Computed values

DFT (PBEsol) run on Al2FeO4 spinel finished: ΔH_f = -2.4 eV atom⁻¹; vs measured: formation enthalpy = -470 kcal/mol, or -2.91 eV/atom (298 K)
DFT (r2SCAN) run on Cs2CdSn3Se8 [P212121] finished: ΔH_f = -0.8 eV atom⁻¹
vdW-DF2 run on gamma-CuI [F-43m] finished: ΔH_f = -0.2 eV atom⁻¹; vs measured: formation enthalpy = -16.9 kcal/mol (from solid iodine)
PBE+D3 run on monoclinic Cu2GeS3 [Cc] finished: ΔH_f = -0.3 eV atom⁻¹; vs measured: formation enthalpy = -213.7 kJ/mol (298 K, EMF with Cu4RbCl3I2 solid electrolyte)
DFT (LDA) run on IIn [Cmcm] finished: ΔH_f = -0.4 eV atom⁻¹; vs measured: formation enthalpy = -116.3 kJ/mol, or -0.6027 eV/atom (298 K)
BLYP run on monoclinic Ga2S3 finished: ΔH_f = -0.7 eV atom⁻¹; vs measured: formation enthalpy = -516 kJ/mol, or -1.07 eV/atom (298 K, thermochemical tables)
BLYP run on diaspore (AlHO2) finished: ΔH_f = -2.4 eV atom⁻¹; vs measured: formation enthalpy = -1000 kJ/mol (α, orthorhombic, 298.15 K)
revTPSS run on Ba2ZnV2O8 [P21/c] finished: ΔH_f = -2.6 eV atom⁻¹